compound; space group; system; method; result; experiment
tetragonal MgBa₂S₂Br₂; I4/mmm, tetragonal; +2% equibiaxial strain in (100), other strain components zero; HSE06; theoretical energy band gap 3.36 eV; -
rhombohedral TaHf₂N₂; R3̄m, rhombohedral; -; r²SCAN; "density ρ 14.04 g/cc; avg. NN distance rNN 2.229 Å; a-axis lattice constant 3.183 Å; length of lattice vector c 22.88 Å; mean Ta-site bond distance (CN = 6) 2.209 Å"; -
NaN3; I4/mcm; -; GGA-PBEsol; "directional harmonic mean hole mass ⟨1/mh*⟩⁻¹ 1.494 m_0; Hill shear modulus 16.31 GPa; E_Hill 41.82 GPa; c11 62.33 GPa; c12 46.44 GPa"; -
α-SnS; Pnma; at 4 GPa; r²SCAN; mean atomic volume 22.8 A^3/atom; SnS (Pnma) at ambient pressure: volume = 24.54 Å³/atom (diffraction)